Calculated properties

r²SCAN gives a (100) slab of triclinic W8Cu3Bi4KO32 [P-1] a surface energy per unit area of 0.34 J m⁻².
r²SCAN gives a (110) slab of tetragonal LiBSe2 [I-42d] an ionisation energy of 5.55 eV.
a fit to the RPA's screening (on r²SCAN's bands) predicts that Cs2AgVS4 [Fddd] has an inverse screening length μ of 1.19 Å⁻¹.
HSE06 with spin-orbit coupling predicts that rhombohedral ordered Ga0.2Al0.8Sb [R3m] has a minimum direct gap minus fundamental gap from HSE06 with spin-orbit coupling of 0.00 eV and a HSE06 band gap reduction due to spin-orbit coupling of 0.23 eV.
r²SCAN gives cubic SnZnMg [F-43m] a minimum site-exchange energy of two unlike atoms of 1.10 eV.
r²SCAN+U gives monoclinic NiZn2SeO6 [C2/c] a theoretical band-gap energy of 1.37 eV.
r²SCAN predicts that tetragonal Pb4Ga [I4/m] has a theoretical density of 10.30 g cm⁻³, an energy relative to competing phases of 80 meV/atom, a cohesive energy of 2.74 eV/atom and a DOS at the Fermi level of 0.47 per eV per atom.
r²SCAN predicts that rhombohedral Rh4MnGe2 [R-3m] has a heat of formation of -0.53 eV/atom.
r²SCAN predicts that α-SnS [Pnma] (temperature: 300, carriers: holes, doping: 19) has an AMSET-calculated p-type mobility at 300 K along the axis with the second-highest mobility of 132 cm² V⁻¹ s⁻¹, a fraction of hole scattering due to polar phonons in the pure crystal at 300 K of 90 %, a hole POP scattering rate at 300 K (undoped crystal) of 43.3 per ps, a μ_h (p = 10¹⁹ cm⁻³, 300 K, AMSET) of 132 cm² V⁻¹ s⁻¹, a p-type conductivity at p = 10¹⁹ cm⁻³ and 300 K (AMSET) of 211 S/cm and a hole deformation potential Ξ_h of 5.0 eV.
Experimentally, Lu2O3 (Ia-3) has a density of 9.4 g/cm³ (powder). r²SCAN gives orthorhombic Lu2O3 [Pnma] a theoretical density of 10.08 g cm⁻³, an energy relative to competing phases of 108 meV/atom and a cohesive energy of 7.19 eV/atom.
r²SCAN+rVV10 predicts that tetragonal BiLaSe [P4/nmm] has a heat of formation of -1.68 eV/atom.
HSE06 predicts that monoclinic MgLaCaSbO6 [Pc] has a heat of formation of -2.68 eV/atom.
r²SCAN+rVV10 predicts that orthorhombic Cd2HgMgS4 [Pmn2_1] has a magnetic moment per atom of 0.00 μ_B/atom.
r²SCANh predicts that Zn17RhW18N36 [C2/m] has a heat of formation of -0.39 eV/atom.
derived from a search for surface states (r²SCAN) gives chalcopyrite BeSnAs2 [I-42d] (remark: may differ on a face or cut of like energy) a surface-to-bulk band gap ratio (semilocal DFT) of 57 %.
r²SCAN predicts that the (1-10) surface of Ag16GaAl15Se8S24 [P1] has a surface energy per unit area of 0.56 J m⁻².
r²SCANh gives Bi3GaTa12O36 [Cm] a magnetic moment per atom of 0.00 μ_B/atom.
r²SCAN gives the (10-10) surface of Ti2GaC MAX phase [P63/mmc] a non-dissociative H2O adsorption energy with the r2SCAN functional of -0.90 eV.
r²SCAN+rVV10 predicts that orthorhombic CdDyCsTe3 [Cmcm] has a heat of formation of -1.30 eV/atom.
HSE06 predicts that orthorhombic MnRb2F8 [Pnma] has a theoretical smallest direct gap of 2.10 eV and a theoretical E_g (with SOC) of 2.10 eV.
r²SCAN gives monoclinic WSn3Cu8Se4S8 [Cm] a heat of formation of -0.35 eV/atom.
RPA, on RPBE's structures predicts that the (0001) surface of Ti4CO [P-3m1] (sites: 2) has a CO adsorption energy (RPA) of -1.30 eV.
r²SCAN gives α-GaGeTe a V/N of 28.7 A^3/atom.
r²SCAN predicts that a (102) slab of tetragonal Cu4EuP3 [P4/mmm] (remark: on (102), N next to Eu, H to Eu and P) has a r2SCAN NH3* dissociation barrier of 1.41 eV, an activation barrier E_a for dissociative adsorption of NH3(g) calculated with the r2SCAN functional of 0.59 eV and a r2SCAN saddle-point energy for NH3 dissociation of 0.589 eV.
When BiPt (P63/mmc) is measured, the volume is 22.13 Å³/atom (diffraction). r²SCAN+rVV10 gives NiAs-type BiPt [P6_3/mmc] a V/N of 22.7 A^3/atom.
r²SCAN gives RhPd7 [Fm-3m] a bulk modulus B_0 of 186 GPa.
the study of doping limits (r²SCAN, against HSE06's band edges) gives hexagonal LiBC [P6_3/mmc] an n-type doping limit below the conduction band minimum of -0.995 eV and a p-type doping limit above the VBM of -0.62 eV.
r²SCAN predicts that orthorhombic Ni5LaSi3 [Cmcm] has a heat of formation of -0.70 eV/atom.
r²SCAN predicts that orthorhombic PdHf3C [Cmcm] has a theoretical density of 12.78 g cm⁻³, an energy relative to competing phases of -2 meV/atom, a cohesive energy of 6.92 eV/atom and a DOS at the Fermi level of 0.55 per eV per atom.
r²SCAN predicts that rhombohedral CoCa4O6 [R-3c] has a heat of formation of -2.67 eV/atom.
r²SCAN gives hexagonal GaKGe [P6_3/mmc] a theoretical density of 3.60 g cm⁻³, an energy relative to competing phases of -43 meV/atom and a cohesive energy of 2.81 eV/atom.
the study of adsorption in HSE06+D4 (starting from r²SCAN+rVV10's structures) predicts that a (1-10) slab of triclinic PdBi14Br16 [P-1] has a HSE06-D4 adsorption energy of CO of -0.19 eV.